Simulation summary

[WC] L10 AuCu, at 3 GPa: average volume per atom = 14 A^3/atom [experiment: AuCu (P4/mmm) at ambient pressure: volume = 14.39 Å³/atom (diffraction)]
[PET-OMat-S (machine-learned potential)] TaWSi2C4 (space group P3m1): average volume per atom = 12 A^3/atom